{"compound": "orthorhombic indium gallium antimonide (InGaSb₂)", "space_group": "Pmc2₁, orthorhombic", "system": "(110) surface, 11.6 Å film", "method": "MS2", "remark": "doubtful: it includes the strain energy of another functional's geometry", "E_surf [J/m^2]": 0.5}
{"compound": "triclinic Sc-Au-Ga compound ScAu₈Ga₂ (001) surface", "space_group": "P1̄, triclinic", "system": "14.8 Å film", "method": "DFT-HSE06", "WF [eV]": 4.6}
{"compound": "orthorhombic CsKMgSnS₄", "space_group": "I222, orthorhombic", "method": "DFT-r2SCAN", "reciprocal of the direction-averaged inverse hole effective mass [mₑ]": 0.883, "G_H [GPa]": 13.62, "polycrystalline Young's modulus (Hill) [GPa]": 34.62, "ΔE_mix vs. I4̄2m Cs₂MgSnS₄ and I4̄2m K₂MgSnS₄ [meV per atom]": 11.69, "ν_VRH": 0.271, "speed of sound (longitudinal, polycrystalline) [km/s]": 3.629}
{"compound": "Ca-Au-Zn compound CaAuZn₂", "system": "thin (010)-oriented layer, about 10 Å thick (on the ordered crystal's own axes), with Sr for the outermost Ca", "method": "DFT-r2SCAN", "WF [eV]": 2.3}
{"compound": "tetragonal Ta-Zn-Al compound TaZnAl₂", "space_group": "P4/mmm, tetragonal", "system": "Sn incorporated on the Ta sublattice (Sn_{Ta}), 1 in 8", "method": "DFT (LDA)", "remark": "doubtful: it includes the strain energy of another functional's geometry", "energy of substitution [eV]": 2.2}
{"compound": "tetragonal Sc₄SiTe₃ (100) surface", "space_group": "I4/mmm, tetragonal", "system": "5.7 Å film", "method": "DFT-HSE06", "density of states N(E) averaged over approximately E_F ± 0.2 eV [states/eV per atom]": 0.431}
{"compound": "tetragonal Ti-Pt-Pd compound Ti₂Pt₉Pd", "space_group": "P4/mmm, tetragonal", "system": "Cu incorporated on the Pt sublattice (Cu_{Pt}) (site 3 of 4), 1 in 18", "method": "DFT-r2SCAN", "energy of substitution [eV]": 0.4}
{"compound": "monoclinic niobium vanadium carbide (Nb₂V₂C₃)", "space_group": "C2/m, monoclinic", "method": "PET-OMat-S (machine-learned potential)", "K_0 [GPa]": 220}
{"compound": "rhombohedral chromium platinum nitride (Cr₃PtN)", "space_group": "R3̄m, rhombohedral", "system": "O incorporated on the N sublattice (O_{N}), 1 in 7", "method": "DFT-r2SCAN", "remark": "doubtful", "relative variation of the volume per atom [%]": 9.338}
{"compound": "Fe4Pt5Ni4", "space_group": "I4/m", "system": "(101) surface, 3.4 Å film", "method": "PET-OMat-S (machine-learned potential)", "E_surf [J/m^2]": 2.1}
{"compound": "cubic magnesium cadmium silicide (Mg₇CdSi₄)", "space_group": "P4̄3m, cubic", "method": "MS-PBEl", "ΔE_mix vs. Fm3̄m Mg₂Si and Fm3̄m Cd₂Si [meV per atom]": -5.556}
{"compound": "tetragonal tantalum niobium arsenide (TaNb₂As)", "space_group": "I4̄, tetragonal", "method": "DFT-r2SCAN", "volume [Å^3/atom]": 17}
{"compound": "tetragonal Rb₂TeO₂F₄ (101) surface", "space_group": "I4/m, tetragonal", "system": "5.1 Å film", "method": "DFT-HSE06", "mean nearest-neighbour distance [Å]": 2.099, "distance between the top and bottom atomic planes of the slab [Å]": 3.004, "shortest nearest-neighbor distance [Å]": 1.801}
{"compound": "GaAl3Sb4", "space_group": "Amm2", "system": "Te substituting for Sb (next to 4 Al), 1 in 16", "method": "DFT-HSE06", "remark": "doubtful: it includes the strain energy of another functional's geometry", "energy of substitution [eV]": 0.7}
{"compound": "tetragonal FrNa₂SbS₄ (100) surface", "space_group": "I4̄2m, tetragonal", "system": "3.7 Å film", "method": "TASK", "ionization energy [eV]": 5.9}
{"compound": "GeTe2", "space_group": "I-4", "system": "Al substituting for Ge, 1 in 10", "method": "DFT-PBEsol", "lattice parameter a [Å]": 5.753, "unit-cell parameter c [Å]": 11.25, "average distance from the impurity site to the 4 nearest atoms [Å]": 2.632, "relative variation of the volume per atom [%]": -1.171}
{"compound": "β-GaSe", "space_group": "P63/mmc", "system": "Nb substituting for Ga, 1 in 16", "method": "HSE06+D3(BJ)", "calculated largest E_g near the Fermi energy [eV]": 1.394, "calculated occupied-unoccupied gap [eV]": 1.394, "net spin magnetization integrated over the cell [μB]": 2, "largest single-site spin moment (m_max) [μB]": 1.387, "observed": "undoped GaSe (P63/mmc): band gap 2.01 eV (295 K, photoluminescence peak)"}
{"compound": "NbMo3Se6Te2", "space_group": "P3m1", "system": "neutral Se interstitial, 36-atom cell", "method": "r2SCAN+rVV10", "maximum host-atom displacement [Å]": 1.712}
{"compound": "tetragonal iridium palladium nickel silicide (IrPdNi₂Si₂)", "space_group": "P4mm, tetragonal", "system": "neutral antisite Pd on the Ni sublattice (Pd_{Ni}), 24-atom cell", "method": "DFT-r2SCAN", "density of states N(E) averaged over approximately E_F ± 0.4 eV [states/eV per atom]": 0.361}
{"compound": "monoclinic TiSnS₃Se", "space_group": "Cm, monoclinic", "method": "HSE06+D3(BJ)", "remark": "doubtful", "calculated bandgap [eV]": 0.5}
{"compound": "orthorhombic Sr-Pd compound Sr₂Pd (001) surface", "space_group": "Pnma, orthorhombic", "system": "14.5 Å film", "method": "DFT-HSE06", "remark": "doubtful: it includes the strain energy of another functional's geometry", "E_surf [J/m^2]": 0.4}
{"compound": "trigonal Mg-Ir-Cu compound Mg₃IrCu₂", "space_group": "P3̄m1, trigonal", "system": "Fe incorporated on the Cu sublattice (Fe_{Cu}) (site 3 of 3), 1 in 12", "method": "DFT (LDA)", "spin polarisation of the electronic states near the Fermi level [%]": -19.10, "net spin magnetization integrated over the cell [μB]": 2.939, "largest single-site spin moment (m_max) [μB]": 2.616}
{"compound": "tetragonal W-Mn-Pd compound WMnPd₁₄", "space_group": "P4/mmm, tetragonal", "system": "neutral Pd vacancy (V_{Pd}) (site 3 of 5), 32-atom cell", "method": "r2SCAN+rVV10", "density of states N(E) averaged over approximately E_F ± 0.4 eV [states/eV per atom]": 0.981, "spin polarisation of the electronic states near the Fermi level [%]": -3.79, "net spin magnetization integrated over the cell [μB]": 9.35, "largest single-site spin moment (m_max) [μB]": 4.236}
{"compound": "rhombohedral copper gallium tin oxide (CuGaSn₂O₆)", "space_group": "R3, rhombohedral", "method": "DFT-r2SCAN", "density of states N(E) averaged over approximately E_F ± 0.4 eV [states/eV per atom]": 0.593}